Computed values

monoclinic Sn2Cd2As3P (C2, no. 5) was studied in LDA, where its average volume per atom equals 26.4 Å³/atom.

Experiment gives NbSe2 (P-6m2) a volume of 22.24 Å³/atom (diffraction). monoclinic NbSe2 (Cm, no. 8) was studied in PBE+D3(BJ), where its average volume per atom equals 20.9 Å³/atom.

orthorhombic GaAlIn2P2As2 (Fmm2, no. 42) was studied in PET-OMAD-S+D3(BJ) (machine-learned potential), where its average volume per atom equals 23.3 Å³/atom.

Within PET-OMAD-S (machine-learned potential), orthorhombic NbTaP2 (Pmm2, no. 25) is found to have an average volume per atom of 15.5 Å³/atom.

Within LDA, cubic SiGe7 (P-43m, no. 215) is found to have an average volume per atom of 21.5 Å³/atom.

Experiment gives SiO2 (P6222) a volume of 13.23 Å³/atom (diffraction). beta-quartz SiO2 was studied in PBE, where its average volume per atom equals 14.0 Å³/atom.

tetragonal Fe2LaSi2 (I4/mmm, no. 139) was studied in PBE, where its average volume per atom equals 16.3 Å³/atom.

BaSrTi2O6 (P4mm) was studied in PBE, where its average volume per atom equals 12.8 Å³/atom.